First-principles data

Pb₄SSeTe₂ [C2/m], under uniaxial strain of -1.5% in the [100] direction by GFN1-xTB (tight binding) → cell volume per atom 27.0 Å³/atom
trigonal Cd<sub>2</sub>SeTe [P3m1, no. 156], ε_[1-100] = -2%, uniaxial by PET-OMAD-S (machine-learned potential) → cell volume per atom 31.0 Å³/atom
tetragonal MgO<sub>2</sub>Zn [P-4m2, no. 115], (001) biaxial strain, ε = -2% by PBE → cell volume per atom 12.1 Å³/atom
rhombohedral Ge<sub>2</sub>NbTa [R-3m, no. 166] by LDA → cell volume per atom 17.3 Å³/atom
cubic perovskite BaRuO3 [Pm-3m] by SevenNet-0 (machine-learned potential) → cell volume per atom 13.5 Å³/atom [lab value: BaRuO3 (R-3m): volume = 13.78 Å³/atom (diffraction)]
type-VIII clathrate silicon, pressure: 0.5 GPa by PBE → cell volume per atom 22.3 Å³/atom [lab value: Si (Fd-3m) at ambient pressure: volume = 20.02 Å³/atom (diffraction)]
trigonal Mo<sub>3</sub>NbSSe<sub>7</sub> [P3m1, no. 156] by PBE+D3(BJ) → cell volume per atom 19.7 Å³/atom
CuScSiO4 [I212121], at 3 GPa by AM05 → cell volume per atom 11.1 Å³/atom